Calculated properties

| crystal | symmetry | case | lab value | method | result |
|---|---|---|---|---|---|
| Au2CuIn | P4/mmm | neutral In-on-Au antisite, under +1% of biaxial strain in the (001) plane, 32-atom cell | - | PW91 | DOS within ~0.4 eV of E_F 0.295 states/eV per atom |
| CuInSe2 | P3m1 | neutral selenium vacancy (next to 1 Cu and 3 In), 36 atoms per supercell | - | HSE06 hybrid DFT | total magnetization of the cell 0.000 μ_B; largest on-site spin moment 0.128 μ_B |
| Pt2Ga3 | P-3m1 | (0001) surface, 10.4 Å film | - | DFT (PBE) | work function φ 4.24 eV |
| tetragonal BaO2 (001) surface | - | 6.8 Å thin film | - | LAK | CBM depth below vacuum 1.59 eV |
| IrV | - | (110)-oriented film, thickness ≈ 8 Å | - | DFT (PBEsol) | calculated energy gap 0.00 eV |
| In2PAs | R3m | - | - | PET-OMat-S+D3(BJ) (machine-learned potential) | volume 27.0 A^3/atom |
| GeS | R3m | neutral germanium vacancy, 32 atoms per supercell | - | DFT (PBEsol) | avg. 1NN radial relaxation around the defect (+ outward, − inward) 0.029 angstrom; largest displacement magnitude among host-lattice atoms 0.106 angstrom |
| SnTi2O6 | C2 | - | - | DFT (PBE) | volume 19.8 A^3/atom |
| In2PSb (11-20) surface | R3m | 8.8 Å thin film | - | DFT (PBEsol) | VBM depth below vacuum 4.86 eV |
| TaRhTe2S2 | - | 2D sheet | - | DFT (PBE) | mixing energy relative to isostructural TaRhTe4 and TaRhS4 sheets -46.42 meV atom⁻¹ |
| Sb4SeS3Te2 | Pm | - | - | DFT-LDA | ΔE_mix vs. R3m Sb2Se2Te and R3m Sb2S2Te -5.281 meV atom⁻¹ |
| Al3In | I4/mmm | - | - | PET-OMAD-S (machine-learned potential) | largest normal-mode wavenumber at the simulation cell's Brillouin-zone center 229.2 1/cm |
| InN | F-43m | (110) surface, 14.1 Å film | - | PET-MAD-S 1.6+D3(BJ) (machine-learned potential) | surface formation energy 1.70 J m⁻² |
| rhombohedral BiI3 | - | 2D sheet, 2 layers thick | BiI3 (R-3): ionisation energy = 6 eV (film, ultraviolet photoelectron spectroscopy) | DFT-LDA | VBM depth below vacuum 6.68 eV |
| Al2PAs | Cm | neutral As vacancy, under -3.6% of biaxial strain in the (11-20) plane ({110} on the underlying cubic axes), 36-atom cell, from the pure elements | - | DFT (PBEsol) | formation energy E_f 3.08 eV |
| fcc Cu (001) surface | - | 7.1 Å thin film | work function = 4.6 eV (single crystal, (001) face) | DFT (PBE) | work function φ 4.40 eV |